How well do first-principles methods describe CeNiGe2 (Cmcm)?

Band gap: calculated: r2SCAN 0.00 eV | expt.: 0 eV (a metal, no gap)
Volume: calculated: r2SCAN 18.67 Å³/atom | expt.: 18.65 Å³/atom (diffraction)